MS2 predicts that Ba(IO3)2·H2O (C2/c) has a computed direct band gap of 4.14 eV.
RPBE gives LiYF4 (I41/a) an aggregate shear modulus of 30.8 GPa, an isotropic Young's modulus of 80.4 GPa, a polycrystalline Poisson's ratio ν of 0.306, a C11 of 109 GPa, a C12 of 42.3 GPa and a C13 of 47.9 GPa. In the lab, it shows a shear modulus of 32 GPa, a Young's modulus of 75 GPa (tetragonal, single crystal, 300 K), a Poisson's ratio of 0.31 (Voigt average of ultrasonic elastic constants), a C11 of 121 GPa (single crystal), a C12 of 60.9 GPa (single crystal) and a C13 of 52.6 GPa (ultrasonic).
AM05 gives LaTe3 (Cmcm) an atomic volume of 32.7 Å³/atom.
PBE gives ErBiW2O9 (Pnma) a ΔEf of -2.32 eV/atom.
r²SCAN0 predicts that perovskite lanthanum rhodium oxide has an a of 5.662 angstrom, a length of lattice vector b of 7.864 angstrom and a cell length c of 5.514 angstrom. As measured, it has a = 3.94 Å (perovskite type, on the paper's own axes).
r²SCANh predicts that LuNiC2 (Amm2) has a ΔEf of -0.42 eV/atom.
HSEsol gives caesium silver indium chloride double perovskite an atomic volume of 28.1 Å³/atom. In experiments on it, the volume is 28.68 Å³/atom (213 K, diffraction).
HSE06+D3 predicts that titanium trisulphide (P2_1/m) (remark: the highest of several in any direction) has a Γ-point LO phonon wavenumber of 589 cm^-1.
PBE+D3 gives B2 ScAl (Pm-3m) an atomic volume of 18.5 Å³/atom.
r²SCAN gives Cs2PdSe8 (I4_1/acd) a cohesion energy of 2.93 eV/atom.
G0W0@r²SCAN predicts that magnesia (structure relaxed at the r²SCAN level) has a computed direct band gap of 8.13 eV. In the lab, it shows a band gap of 7.5 eV (rocksalt, approximate value).
r²SCAN0 gives MgTe2O5 (Pbcn) (remark: of the electrons alone, at long wavelengths) an optical index n of 1.93 and an optical anisotropy Δn of 0.101.
r²SCAN predicts that bcc barium metal has an a of 5.067 angstrom. In the lab, it shows a = 5.02 Å (bcc).
AM05 predicts that D022 vanadium trialuminide (I4/mmm) has a spin moment at the V site of 0.00 Bohr magnetons.
G0W0@r²SCAN gives perite PbBiO2Cl (structure relaxed at the r²SCAN level) a computed direct band gap of 3.51 eV. Measurements on it find an optical gap of 2.45 eV (at an unstated temperature, by diffuse reflectance, on a powder).
AM05 predicts that platinum has a spin moment at the Pt site of 0.00 Bohr magnetons.